DFT results

PBEsol predicts that ScNiAl2 in Cmcm (+2.4% uniaxial strain along [100]) has an average volume per atom of 16 Å³ per atom.
MACE-MPA-0 (machine-learned potential) predicts that RbYbSe2 in R-3m (-1% biaxial strain in the (0001) plane) (remark: doubtful: it relaxed to a cell whose proportions differ from the given one's by over 8%) has an average volume per atom of 33 Å³ per atom.
PET-OMat-S+D3(BJ) (machine-learned potential) gives C7H5NO5 in P-1 (-1.5% biaxial strain in the (001) plane) an average volume per atom of 10 Å³ per atom. In experiments on unstrained C7H5NO5 (P-1), the volume is 10.21 Å³/atom (298 K, diffraction).
r2SCAN gives Ga8P4As3Sb in P3m1 (-1% uniaxial strain along [11-20]) an average volume per atom of 22 Å³ per atom.
r2SCAN predicts that monoclinic Ta2Se3 in P21/m, no. 11 (-0.75% biaxial strain in the (100) plane) has an average volume per atom of 20 Å³ per atom.
MS-B86bl predicts that Sr2SiS4 in P21/m has an average volume per atom of 26 Å³ per atom.
PET-OMat-S (machine-learned potential) gives rhombohedral HfTa2CrC3 in R3m, no. 160 an average volume per atom of 12 Å³ per atom.
r2SCAN predicts that tetragonal Rb2NiCl5 in I4mm, no. 107 has an average volume per atom of 30 Å³ per atom.